Computed values

crystal & space group & theory & result & experiment \\
\hline
quartz-type gallium(III) phosphate & - & HSE06 & theoretical direct gap E$_g$^dir 6.80 eV; theoretical band gap with SOC 6.70 eV & band gap = 7.1 eV \\
Ga$_2$GeSe & I$\bar{4}$2d, No. 122 & HSE06 & theoretical direct gap E$_g$^dir 1.28 eV; theoretical band gap with SOC 1.18 eV & - \\
orthorhombic SiAs2 & Pbam & vdW-DF-cx & theoretical direct gap E$_g$^dir 0.84 eV & - \\
beta-GaSe & P63/mmc & HSE06 & theoretical direct gap E$_g$^dir 1.89 eV & smallest direct gap = 1.97 eV (powder, diffuse reflectance) \\
Ag$_2$CdGeTeSe$_3$ & P1, No. 1 & HSE06 & theoretical direct gap E$_g$^dir 1.19 eV; theoretical band gap with SOC 1.06 eV & - \\
GaAl3N4 & Pm & HSE06 & theoretical direct gap E$_g$^dir 4.93 eV; theoretical band gap with SOC 4.92 eV & Al0.75Ga0.25N (alloy, wurtzite, P63mc): band gap = 5.25 eV (film, 300 K, deep-UV photoluminescence); GaAl3N4 (alloy, P63mc): band gap = 5.2 eV (film, doped, 295 K, photoluminescence) \\
barium bromate & C2/c, No. 15 & HSE06 & theoretical direct gap E$_g$^dir 6.20 eV; ρ 3.85 g/cc; formation energy with respect to competing phases 186 meV atom⁻¹ & - \\
gamma-In2Se3 & P61 & HSE06 & theoretical direct gap E$_g$^dir 1.95 eV; theoretical band gap with SOC 1.86 eV & band gap = 2.0 eV (γ, approximate) \\
BaMg$_2$O$_3$ & C2/m, No. 12 & HSE06 & theoretical direct gap E$_g$^dir 3.92 eV & - \\
Y$_6$MoO$_{12}$ & R$\bar{3}$, No. 148 & HSE06 & theoretical direct gap E$_g$^dir 3.72 eV; theoretical band gap with SOC 3.64 eV & - \\
BaSn3S4 & Pm & HSE06 & theoretical direct gap E$_g$^dir 1.27 eV & - \\
Ba$_2$Sn(AsO$_4$)$_2$ & R$\bar{3}$m, No. 166 & r²SCAN & theoretical direct gap E$_g$^dir 3.97 eV & - \\